First-principles data

Calculations on TiWO5 (Pm) (at 2.5 GPa) with r2SCAN yield an average volume per atom of 11.8 Å3/atom.

Calculations on Hf2Zr2CN2 (R3m, rhombohedral) (+1.5% biaxial strain in the (0001) plane) with SevenNet-l3i5 (machine-learned potential) yield an average volume per atom of 14.4 Å3/atom.

Calculations on Cd3ZnS4 (Cm, monoclinic) with r2SCAN yield an average volume per atom of 23.9 Å3/atom.

Calculations on Zn2CdHgS4 (P-42m) with Stillinger-Weber (force field) yield an average volume per atom of 22.2 Å3/atom.

Measurements on unstrained ZrO2 (P42/nmc) find a volume of 11.13 Å³/atom (diffraction). Calculations on zirconium(IV) oxide (P4_2/nmc, tetragonal) (+1.2% biaxial strain in the (001) plane) with PBE yield an average volume per atom of 11.8 Å3/atom.

Calculations on MgZr (R-3m) with r2SCAN yield an average volume per atom of 22.4 Å3/atom.

With PET-OMAD-S (machine-learned potential), we obtain for Hf3ZrCN3 (Amm2, orthorhombic) an average volume per atom of 11.7 Å3/atom.

Calculations on Cu2InAlO4 (P-3m1) (at 1.5 GPa) with PBE yield an average volume per atom of 12.1 Å3/atom.

Calculations on Sr3NiO4F (I4/mcm) with PBE+U yield an average volume per atom of 14.8 Å3/atom.

In experiments on unstrained GeZrO4 (I41/a), the volume is 10.41 Å³/atom (diffraction). Calculations on GeZrO4 (P2_1/m, monoclinic) (-1% uniaxial strain along [010]) with SevenNet-l3i5 (machine-learned potential) yield an average volume per atom of 11.9 Å3/atom.

With rev-vdW-DF2, we obtain for InAl2N2As (I-4m2) an average volume per atom of 16.1 Å3/atom.

With PET-MAD-S 1.6 (machine-learned potential), we obtain for TiVZn6 (P4/mmm, tetragonal) an average volume per atom of 14.0 Å3/atom.

With PBE, we obtain for Cs3Na2Br5 (I4/mmm, tetragonal) an average volume per atom of 42.8 Å3/atom.

Calculations on ReSSe (P-3m1, trigonal) with PBE+D3(BJ) yield an average volume per atom of 18.0 Å3/atom.

With rev-vdW-DF2, we obtain for Cs2AlGaS4 (C2, monoclinic) (-1.2% biaxial strain in the (001) plane) an average volume per atom of 30.2 Å3/atom.

Calculations on Sc3BN4 (R-3m, rhombohedral) with PBEsol yield an average volume per atom of 9.7 Å3/atom.

With PET-MAD-S 1.6 (machine-learned potential), we obtain for GeYSbS4 (I-4m2) an average volume per atom of 23.4 Å3/atom.

With PBE+U, we obtain for Eu2Cu3Si5 (Ibam, orthorhombic) an average volume per atom of 17.3 Å3/atom.

With r2SCAN, we obtain for BaSrHfZrO6 (P2/m, monoclinic) an average volume per atom of 14.3 Å3/atom.

Calculations on LaSnPb2 (P4/mmm, tetragonal) with PBE yield an average volume per atom of 29.9 Å3/atom.

Experiment gives unstrained CrO3 (Ama2) a volume of 14.71 Å³/atom (diffraction). Calculations on CrO3 (Ama2) (+3% uniaxial strain along [100]) with PBE+D3(BJ) yield an average volume per atom of 14.8 Å3/atom.

Calculations on Cu2Al2S3Se (C2, monoclinic) with PBEsol (remark: doubtful) yield an average volume per atom of 18.9 Å3/atom.

With r2SCAN, we obtain for ZrTi3Si3Ge (Pm, monoclinic) an average volume per atom of 15.8 Å3/atom.

Calculations on Mo3ReS8 (Imm2, orthorhombic) (+1.2% uniaxial strain along [100]) with LDA yield an average volume per atom of 16.8 Å3/atom.